{"formula": "GaAsS4", "sg": "I-4", "xc": "r²SCAN", "volume [A^3/atom]": 24.2}
{"formula": "Ca2Co4Si2GeSb", "sg": "Amm2", "xc": "HISS", "volume [A^3/atom]": 15.8}
{"formula": "magnesium oxide (MgO)", "sg": "P42/mnm", "case": "-1% uniaxial deformation along [110]", "xc": "SCAN+rVV10", "volume [A^3/atom]": 12.1, "experimental value": "unstrained MgO (Fm-3m): volume = 9.31 Å³/atom (296 K, diffraction)"}
{"formula": "K2Li2SeTe", "sg": "P4mm", "case": "-2.4% uniaxial deformation along [110]", "xc": "r²SCAN+D3(BJ)", "volume [A^3/atom]": 26.0}
{"formula": "HfNi6Ga", "sg": "P4/mmm", "xc": "HSE06", "volume [A^3/atom]": 11.8}
{"formula": "CdB2O4", "sg": "Cccm", "case": "-1.6% uniaxial strain along [100]", "xc": "PET-OMat-S (machine-learned potential)", "volume [A^3/atom]": 9.7}
{"formula": "Ta2RhCo", "sg": "P4/mmm", "xc": "HSE06", "volume [A^3/atom]": 14.6}
{"formula": "BaMgAlSn2", "sg": "I-4m2", "xc": "SevenNet-0 (machine-learned potential)", "volume [A^3/atom]": 29.1}
{"formula": "Sn2Sc2Se5", "sg": "P-3m1", "xc": "rVV10", "volume [A^3/atom]": 26.6}
{"formula": "ordered Cd0.5Hg0.5O", "sg": "Pmmn", "xc": "BEEF-vdW", "volume [A^3/atom]": 14.7, "experimental value": "Cd0.5Hg0.5O (C2/m): volume = 15.04 Å³/atom (diffraction)"}
{"formula": "B19 TiAu martensite", "case": "biaxial ε∥ = +1%, (001) plane", "xc": "rVV10", "volume [A^3/atom]": 17.7, "experimental value": "unstrained TiAu (Pm-3m): volume = 17.23 Å³/atom (diffraction)"}
{"formula": "La2Au4Zn3Cd", "sg": "C222", "xc": "MACE-MPA-0 (machine-learned potential)", "volume [A^3/atom]": 21.9}
{"formula": "ordered Cs0.5Na0.5Cl", "sg": "P4/nmm", "xc": "LDA", "volume [A^3/atom]": 29.8}
{"formula": "SrMgCu2Zn2", "sg": "P-3m1", "xc": "r²SCAN+SOC", "volume [A^3/atom]": 19.4}
{"formula": "rubidium iodate (RbIO3)", "sg": "R3c", "xc": "PBEsol", "remark": "doubtful: it relaxed to a cell whose proportions differ from the given one's by over 8%", "volume [A^3/atom]": 18.0, "experimental value": "RbIO3 (Pm-3m): volume = 18.47 Å³/atom (diffraction)"}
{"formula": "Sr3GeO5", "sg": "P-43m", "xc": "r²SCAN+D3(BJ)", "volume [A^3/atom]": 16.5}
{"formula": "HfTiGe2O8", "sg": "Cm", "xc": "r²SCAN", "volume [A^3/atom]": 11.6}
{"formula": "Ga3Al2PAs4", "sg": "R3m", "xc": "HSE06", "volume [A^3/atom]": 22.4}
{"formula": "Ba4H4At3I", "sg": "I4mm", "xc": "optB88-vdW", "volume [A^3/atom]": 30.9}
{"formula": "HfCoZn", "sg": "Cmcm", "case": "-0.75% uniaxial deformation along [100]", "xc": "SevenNet-l3i5 (machine-learned potential)", "volume [A^3/atom]": 15.1}
{"formula": "Zr3RhPd2Al3", "sg": "P-62m", "xc": "SevenNet-0 (machine-learned potential)", "remark": "doubtful: it relaxed to a cell whose proportions differ from the given one's by over 8%", "volume [A^3/atom]": 17.6}
{"formula": "monoclinic aluminum niobate", "xc": "MACE-MPA-0 (machine-learned potential)", "volume [A^3/atom]": 12.3}
{"formula": "SrZn2O3", "sg": "Immm", "case": "biaxial ε∥ = -3%, (001) plane", "xc": "vdW-DF2", "volume [A^3/atom]": 13.0}
{"formula": "YCo2B2", "sg": "I4/mmm", "xc": "WC", "volume [A^3/atom]": 11.5, "experimental value": "volume = 11.84 Å³/atom (diffraction)"}
{"formula": "In4I2BrCl", "sg": "Cm", "xc": "PBEsol", "volume [A^3/atom]": 37.6}
{"formula": "Ga2InNAs2", "sg": "Cm", "xc": "HSE06", "volume [A^3/atom]": 19.9}
{"formula": "Zn2GeTe4", "sg": "I-42m", "xc": "r²SCAN", "volume [A^3/atom]": 31.0}
{"formula": "enargite-type copper thiophosphate", "case": "biaxial ε∥ = -1.6%, (001) plane", "xc": "PET-MAD-S 1.6 (machine-learned potential)", "volume [A^3/atom]": 16.8, "experimental value": "unstrained Cu3PS4 (Pmn21): volume = 17.52 Å³/atom (diffraction)"}
{"formula": "SiO2", "sg": "Cc", "xc": "r²SCAN+D4", "volume [A^3/atom]": 14.6, "experimental value": "volume = 14.74 Å³/atom (diffraction)"}
{"formula": "CdIn2SiN4", "sg": "I-42m", "xc": "MACE-MPA-0 (machine-learned potential)", "volume [A^3/atom]": 14.0}
{"formula": "Al6P2AsSb3", "sg": "P3m1", "case": "biaxial ε∥ = +1.5%, (11-20) plane", "xc": "HISS", "volume [A^3/atom]": 25.4}
{"formula": "K2HgTe2", "sg": "I4/mmm", "xc": "HSE06", "volume [A^3/atom]": 47.2}